Calculated properties

| crystal | space group | system | method | remark | result | measured |
|---|---|---|---|---|---|---|
| trigonal AlGeP | #156 | - | LAK | - | orientationally averaged effective hole mass (harmonic average) 0.206 m0 | - |
| cubic intermetallic CaZnAgIn | #216 | - | GGA-PBEsol | - | mean density of states in a window of roughly ±0.2 eV centred on EF 0.332 states/eV per atom; ⟨vF⟩ 8.860 10⁵ m/s; Voigt–Reuss–Hill shear modulus 23.25 GPa; Hill Young's modulus EH 61.67 GPa; C11 75.92 GPa; C12 50.63 GPa | - |
| PtNiS4 | C2/m | - | DFT-LDA | - | calculated band gap 0.00 eV | - |
| monoclinic Zn2HgSe2Te | #8 | - | DFT-LDA | - | lowest ω_opt(Γ) (< 0 if imaginary) 20.53 cm-1 | - |
| hexagonal tellurium trioxide | #182 | - | WC | - | mean atomic volume 10.9 Å^3/atom | TeO3 (R-3c): volume 11.27 Å³/atom (diffraction) |
| tetragonal magnesium boron nitride | #123 | applied [110]–[001] shear of +3.6% | rSCAN | - | calculated smallest valence-to-conduction band gap at the same k-point 0.938 eV | - |
| B1 hafnium nitride | - | -0.8% strain applied along the [111] axis | r²SCAN | - | intrinsic resistivity at 300 K 15.3 uOhm cm | unstrained HfN (fcc, Fm-3m): resistivity 33 μΩ cm |
| HfMnCuRh | F-43m | on the lattice of HfMnIrRh | PBEsol+DMFT | - | calculated band gap 0.00 eV | - |
| trigonal ordered Cd0.875Zn0.125Te | #156 | - | SG4 | - | mean atomic volume 33.4 Å^3/atom | - |
| monoclinic strontium zinc antimonide (SrZnSb) | #12 | - | GGA-PBEsol | - | lowest ω_opt(Γ) (< 0 if imaginary) 74.89 cm-1 | - |
| monoclinic CdHg3ZnSTe4 | #8 | - | Stillinger-Weber (force field) | - | mean atomic volume 30.6 Å^3/atom | - |
| monoclinic Na2PbGeSe4 | #8 | (010) plane strained biaxially by +0.75% | HSE | without LO-TO splitting | highest optical phonon frequency at Γ 278 cm-1 | - |
| Ir2ZnGa | P4/mmm | - | r²SCAN+SOC | - | mean density of states in a window of roughly ±0.2 eV centred on EF 0.232 states/eV per atom; ⟨vF⟩ 9.060 10⁵ m/s | - |
| rhombohedral ordered ZnS0.6Te0.4 | #160 | - | PET-OMAD-S (machine-learned potential) | - | Voigt–Reuss–Hill shear modulus 27.01 GPa; Hill Young's modulus EH 70.65 GPa; C11 101.9 GPa; C12 42.24 GPa; C13 36.49 GPa; C33 117.3 GPa | - |
| orthorhombic intermetallic TaRh2 | #63 | (010) plane strained biaxially by -2.4% | DFT-LDA | - | mean atomic volume 14.2 Å^3/atom | - |
| In7P6Sb | R3m | +1.5% shear strain between [1-100] and [11-20] | HSE | - | E(ε) − E(0) 0.714 meV atom⁻¹; tangential stress 0.563 GPa | - |